Calculated properties

tetragonal VWRu (space group No. 129), (100) surface plane, 4.5 Å film by MGGAC (remark: doubtful) → net spin moment 0.27 Bohr magnetons per atom
cubic Li₆PO₅Br (space group No. 216), neutral O monovacancy (4-fold site), 52-atom cell by DFT (r2SCAN) (remark: doubtful: a label or description may not fit the structure that was computed) → average nearest-neighbor outward relaxation at the defect site -0.141 Å
monoclinic Sc₆As₅Se (space group No. 12), (010) surface plane, 11.5 Å film by DFT (r2SCAN) → E_vac − E_F 3.98 eV
HfSn2PtSe8, sheet by DFT (r2SCAN) → conduction band minimum below the vacuum level 4.91 eV
tetragonal nickel(II) aluminate (NiAl₂O₄) (space group No. 141), Ta atom occupying an Al lattice site, 1 in 8 by DFT (r2SCAN) → DOS near E_F (about ±0.4 eV) 0.126 states/eV per atom, spin polarization P close to the Fermi level -99.33 %, total spin magnetic moment of the cell 6 Bohr magnetons, largest single-site spin moment (m_max) 1.557 Bohr magnetons
AsSeCl, neutral Se-on-Cl antisite in a sheet, 36-atom cell by hybrid DFT (HSE06) (remark: doubtful) → E_vac − E_F 6.18 eV
cubic TbPo (space group No. 225) by r²SCAN+SOC → DOS near E_F (about ±0.2 eV) 1.946 states/eV per atom, largest single-site spin moment (m_max) 5.549 Bohr magnetons, maximum absolute site-resolved orbital moment m_orb 0.818 Bohr magnetons
monoclinic Cu₂ZnGa₂Se₅ (space group No. 8) by DFT (PBEsol) → enthalpy of formation -0.49 eV per atom
trigonal YScAu₂Ga₂ (space group No. 164), (11-20) surface plane, 8.8 Å film by hybrid DFT (HSE06) → E_vac − E_F 4.27 eV
tetragonal BaLaTi₂O₆ (space group No. 123), neutral O monovacancy (site 2 of 3), 30-atom cell, from the pure elements by DFT (PBEsol) → formation energy E_f 5.55 eV
monoclinic ordered SiS₁.₅Se₀.₅ (space group No. 8), As atom occupying a S lattice site (site 2 of 3), 1 in 24 by r²SCAN+D3(BJ) → substitution energy 2.20 eV
BaNi2Al9 (space group P6/mmm), Zn substituting for Ni, 1 in 4 by MACE-MPA-0 (machine-learned potential) → substitution energy 2.49 eV
Au₂Ag₃Zn₆, thin (001)-oriented layer, about 10 Å thick (on the ordered crystal's own axes), with Hg for the outermost Au by HISS (remark: doubtful) → DOS near E_F (about ±0.2 eV) 0.279 states/eV per atom
tetragonal gallium orthotantalate (GaTaO₄) (space group No. 109) by DFT (PBEsol) → Debye characteristic temperature from elastic data 531.8 K
MnFe2Pt (space group I4/mmm), (100) surface, 5.4 Å film by DFT (r2SCAN) (remark: not the ground state) → E_vac − E_F 4.26 eV
Zr2Ge, (101) film, about 10 Å thick, with Si for the outermost Ge by HSE12s → calculated E_g 0.00 eV
CuAu-type NbIr, Li atom occupying an Ir lattice site, 1 in 16 by hybrid DFT (HSE06) → DOS near E_F (about ±0.4 eV) 0.601 states/eV per atom
trigonal discandium carbide (Sc₂C) (space group No. 164) by DFT (r2SCAN) → volume per atom 18.0 Å^3/atom
tetragonal Sr₂PdGa₁₀ (space group No. 139) by DFT (r2SCAN) → a-axis lattice constant 4.385 Å, lattice parameter c 26.98 Å
tetragonal NiCuAl₂ (space group No. 123), (110) surface plane, 6.1 Å film by DFT (r2SCAN) (remark: doubtful) → E_vac − E_F 4.75 eV
trigonal InYAl₂N₄ (space group No. 156), neutral In self-interstitial, under +3% of biaxial strain in the (0001) plane (on the ordered crystal's own axes), 32-atom cell, from the pure elements by OFR2 (remark: doubtful: it includes the strain energy of another functional's geometry) → formation energy E_f 4.02 eV
stannite Cu2CdSiTe4 (space group I-42m), Mo substituting for Cu, 1 in 8 by DFT (PBEsol) (remark: doubtful: the moment doesn't fit the electron count, so bands are partly filled on this k-mesh) → total spin magnetic moment of the cell 0.704 Bohr magnetons, largest single-site spin moment (m_max) 0.332 Bohr magnetons
IrSn₄, thin (100)-oriented layer, about 13 Å thick, with Pb for the outermost Sn by optB86b-vdW (remark: doubtful) → DOS near E_F (about ±0.2 eV) 0.572 states/eV per atom
Ca3Pt2Ga9 (space group C2/m), Mg substituting for Ca (16-fold site), 1 in 6 by DFT (PBEsol) → DOS near E_F (about ±0.4 eV) 0.311 states/eV per atom
trigonal Ca₂MgO₃ (space group No. 164) by DD-r²SCANH → calculated largest eigenvalue gap in the neighborhood of the Fermi level 7.223 eV, calculated HOMO-LUMO gap 7.223 eV
orthorhombic GdRu₂B₂ (space group No. 70), (010) surface plane, 8.9 Å film by LDA+U → DOS near E_F (about ±0.2 eV) 0.580 states/eV per atom, spin polarization P close to the Fermi level 8.00 %, largest single-site spin moment (m_max) 6.928 Bohr magnetons
Zr4NiZn3 (space group P4/mmm), (110) surface, 6.9 Å film by hybrid DFT (HSE06) → calculated E_g 0.00 eV
monoclinic NbPt₂Se₂STe₃ (space group No. 8) by hybrid DFT (HSE06) → calculated E_g 0.00 eV
tetragonal ordered Cs₀.₂Rb₀.₈Br (space group No. 139), (110) surface plane, 10.4 Å film by DFT (PBEsol) → specific surface energy 0.10 J/m²
ZrS2 (space group P21/m), (100) surface, 19.2 Å film by EV93 → VBM depth below vacuum 5.73 eV; vs experiment: ZrS2 (P-3m1): ionisation energy = 6.9 eV (single crystal, (001) face, photoemission threshold)
tetragonal CaGa₂Al₂ (space group No. 129), (100) surface plane, 4.3 Å film by DFT (r2SCAN) (remark: doubtful) → DOS near E_F (about ±0.2 eV) 0.349 states/eV per atom
Ag₅Sn, thin (010)-oriented layer, about 9 Å thick ({110} on the underlying cubic axes), with Au for the outermost Ag by hybrid DFT (HSE06) → calculated E_g 0.00 eV